As measured, unstrained C12H12Br2Cl2CuN2 (P-1) has a volume of 12.40 Å³/atom (111 K, diffraction). With rVV10, we obtain for triclinic C₁₂H₁₂Br₂Cl₂CuN₂ in P1̄ (+1.5% biaxial strain in the (001) plane) an atomic volume of 12.1 Å³/atom.

Calculations on rhombohedral ScSbLa₂O₆ in R3 with MACE-MPA-0 (machine-learned potential) yield a shear modulus (VRH average) of 19.82 GPa, an E_Hill of 55.23 GPa, a C11 of 140.4 GPa, a C12 of 78.52 GPa, a C13 of 57.62 GPa and a C33 of 115.0 GPa.

Calculations on monoclinic Ca₄Ba₂Si₃GeO₁₄ in Pm with DFT (PBEsol) yield a formation energy of -2.92 eV atom⁻¹.

Calculations on SrCaTi2O6 in I-42m with DFT (r2SCAN) (remark: doubtful) yield a m_h* (harmonic average over directions) of 1.765 m_0.

Calculations on WCuRu3 in Cm with DFT (r2SCAN) yield a calculated density of 13.31 g/cm3, a mean nearest-neighbour (NN) spacing of 2.615 Å, a lattice parameter a of 8.399 Å, a b of 3.794 Å, a length of lattice vector c of 5.988 Å and a conventional-cell β of 134.0 degrees.

Calculations on Na2CdSnSSe3 in Cm with DFT (r2SCAN) (remark: without LO-TO splitting) yield a highest-frequency Γ mode without LO–TO splitting of 325 cm⁻¹.

Calculations on tetragonal W₂CrCN₂ in I4/mmm with DFT (LDA) yield a DOS near E_F (about ±0.2 eV) of 0.613 states/eV per atom.

Calculations on monoclinic Sb₇O₅F₁₁ in C2 with DFT (r2SCAN) (remark: doubtful) yield a m_h* (harmonic average over directions) of 3.491 m_0.